According to PBE+D3(BJ), WMo3S4Se4 (space group P3m1) (+2.4% biaxial strain in the (0001) plane) has an a-axis length of 3.289 Å, a c of 24.64 Å, a ρ of 6.586 g/cm^3, an average distance from each atom to its closest neighbor of 2.473 Å, a minimum distance from Mo to its nearest neighbors of 2.423 Å and a longest center-to-vertex distance in the Mo coordination polyhedron of 2.538 Å. According to DFT-r2SCAN, Ti2ZrHfSi2Ge2 (space group Pm) ((100) biaxial strain, ε = -2%) has an a-axis length of 6.937 Å, a b lattice parameter of 3.683 Å, a c of 10.18 Å, a ρ of 7.240 g/cm^3, an average distance from each atom to its closest neighbor of 2.542 Å and a minimum distance from Ti to its nearest neighbors of 2.555 Å. According to DFT-PBEsol, InGaAl4N6 (space group P3m1) (+0.75% biaxial strain in the (0001) plane) has an a-axis length of 3.209 Å, a c of 15.50 Å, a ρ of 4.522 g/cm^3, an average distance from each atom to its closest neighbor of 1.918 Å, a minimum distance from N to its nearest neighbors of 1.876 Å and a longest center-to-vertex distance in the N coordination polyhedron of 2.065 Å. Experiment gives GaN (P63mc) at ambient pressure a volume of 11.52 Å³/atom (diffraction). At the PET-OMat-S (machine-learned potential) level, wurtzite GaN (space group P6_3mc) (at p = 3 GPa) shows an average volume per atom of 11.6 Å^3/atom.